Calculated properties

According to HSE06, on the structure from r2SCAN, of the electrons alone, at long wavelengths, tetragonal K2Zn(N3)4 in I-42m, tetragonal has a birefringence at the HSE06 level of 0.393 and a refractive index from the HSE06 hybrid functional of 1.543.
At the r2SCAN level, hexagonal NaCaBO3 in P6_3/m, hexagonal shows a calculated smallest direct gap of 3.92 eV.
According to r2SCAN, rock-salt SrO in Fm-3m (remark: without LO-TO splitting) has a highest phonon wavenumber at q = 0 (without LO–TO splitting) of 214 cm^-1. In experiments on SrO (Fm-3m), the highest zone-centre phonon is 224.2 cm⁻¹ (TO mode).
According to r2SCAN, tetragonal TiAl2 in I4_1/amd, tetragonal has an intrinsic resistivity at 300 K of 16.8 μΩ-cm.
At the HSE06 level, NdCuOTe in P4/nmm (remark: 4f levels left out) shows a calculated smallest direct gap of 2.61 eV.
According to HSE06, rock-salt rubidium hydride in Fm-3m, cubic has a calculated smallest direct gap of 3.90 eV. When it is measured, the band gap is 4.91 eV (powder, optical transmission).
At the r2SCAN level, tetragonal SrAlSi3 in I4mm, tetragonal shows an α_sol (flat surface) of 38 %, a localized surface plasmon resonance quality factor −ε1/ε2 at 300 nm of 0.80, a reflectance at 300 nm of 67 %, a visible light transmission (VLT) at 10 nm film thickness of 26 %, a polarization-dependent reflectance difference (300 nm) of 14 points and a ratio of the second-largest to the largest principal plasma energy of 1.
At the HSE06 level, rhombohedral In2TeSe2 in R3m, rhombohedral shows a calculated smallest direct gap of 0.36 eV.
According to HSE06, rhombohedral BaSn2V2O8 in R-3m, rhombohedral has a calculated smallest direct gap of 3.78 eV.
At the HSE06 level, tetragonal InTiSbO6 in P4_2nm, tetragonal shows a calculated smallest direct gap of 3.75 eV, a volumetric mass density of 6.10 g/cm3 and an E_compound − E_competing phases of 33 meV/atom.
According to r2SCAN, tetragonal Li2PbSiO4 in I-42m, tetragonal (remark: without LO-TO splitting) has a highest phonon wavenumber at q = 0 (without LO–TO splitting) of 865 cm^-1.
According to r2SCAN, Ir2Be2B in P4/nmm has an average volume per atom of 10.2 A^3/atom.
According to r2SCAN, tetragonal Li2TiCu in P4/nmm, tetragonal has a volumetric mass density of 3.17 g/cm3, an E_compound − E_competing phases of 52 meV/atom, a cohesive energy of 2.95 eV atom⁻¹ and an electronic DOS g(EF) of 0.47 per eV per atom.
According to r2SCAN, RhAuAl4 in I41/amd has an E_f of -0.61 eV atom⁻¹.
At the r2SCAN level, cubic Ru2MoGa in Fm-3m, cubic shows a maximum local magnetic moment of 0.58 μ_B, a magnetization of 0.00 T, an absolute spin polarisation at the Fermi level of 0.0 % and a magnetic energy difference ΔE = E_other − EFM (lowest-energy other order) of -10.2 meV per magnetic atom.
According to r2SCAN, NiAs-type VP in P63/mmc has an E_f of -0.92 eV atom⁻¹. Experimentally, it has a formation enthalpy of -255.2 kJ/mol, or -1.322 eV/atom (298 K, relative to red phosphorus).
At the r2SCAN level, GeSi2O6 in P42/mnm (remark: without LO-TO splitting) shows a highest phonon wavenumber at q = 0 (without LO–TO splitting) of 937 cm^-1.
At the PBEsol level, trigonal YZn2Al6P8 in P3m1, trigonal shows a fully quasi-harmonic average linear thermal expansivity at room temperature using the PBEsol functional of 4.8 10⁻⁶/K and a magnitude ratio of negative to positive mode contributions to the CTE at room temperature (PBEsol) of 24 %.
At the r2SCAN+rVV10 level, AuCrTeSe in R3m shows a maximum local magnetic moment of 2.94 μ_B, a magnetization of 0.00 T and a magnetic energy difference ΔE = E_other − EFM (lowest-energy other order) of -1 meV per magnetic atom.
According to r2SCAN+rVV10, tetragonal Ag2GaSe2I in I-4m2, tetragonal has an average volume per atom of 27.2 A^3/atom.
According to anisotropic Eliashberg theory in PBEsol, rhombohedral Ca2Rh3Ga in R-3m, rhombohedral has a superconducting critical temperature Tc (anisotropic Migdal–Eliashberg) of 0.2 K.
At the r2SCAN level, Rh2O3(II)-type alumina shows an average volume per atom of 8.3 A^3/atom. As measured, Al2O3 (R-3c) has a volume of 8.47 Å³/atom (diffraction).
At the r2SCAN+rVV10 level, Cd(NO3)Cl in Pc shows an E_f of -0.79 eV atom⁻¹.
At the G0W0@r2SCAN level, CaBe2As2 in P-3m1 shows a minimum direct G0W0 band gap (r2SCAN starting point) of 2.63 eV and an Eg,dir − Eg (G0W0 on r2SCAN) of 0.91 eV.
At the r2SCAN level, monoclinic RbBaLaTi3O9 in Cm, monoclinic shows an average volume per atom of 12.6 A^3/atom.
According to r2SCAN, TlDyP2Se6 in P21 has an ion-clamped dielectric constant of 7.53.
At the r2SCAN+rVV10 level, trigonal Pb2Bi2Te5 in P-3m1, trigonal shows an average volume per atom of 35.2 A^3/atom.
At the r2SCAN level, Rb2(N3)Br in I4/mmm shows a r2SCAN electronic dielectric constant of 2.55.
At the an independent-particle absorption spectrum (r2SCAN, shifted to HSE06's gap) level, orthorhombic Mg2WMo2O8 in Cmc2_1, orthorhombic shows a birefringence (λ = 589 nm) of 0.772, an index of refraction at 589 nm of 2.63 and a calculated optical absorption edge minus bandgap of 0.02 eV.
At the the Bethe-Salpeter equation (on r2SCAN's bands) level, orthorhombic lithium orthotitanate in Cmcm, orthorhombic (gap: G0W0) shows a Bethe-Salpeter binding energy Eb of the first singlet exciton of 2.419 eV, a first bright exciton energy above S1 of 452 meV, an energy of the first non-dark singlet exciton relative to the lowest singlet of 187 meV, a total oscillator strength of the lowest bright exciton of 0.40 per nm³, an oscillator strength f of the lowest-energy bright exciton, maximized over light polarization of 1.2 per nm³ and a singlet–triplet exchange splitting of the lowest exciton of 144.5 meV.
At the r2SCAN level, cubic copper nitride shows a magnetic moment of 0.00 μ_B/atom.
According to r2SCAN, Ti2RuRh in Fm-3m has a calculated band-gap energy of 0.00 eV.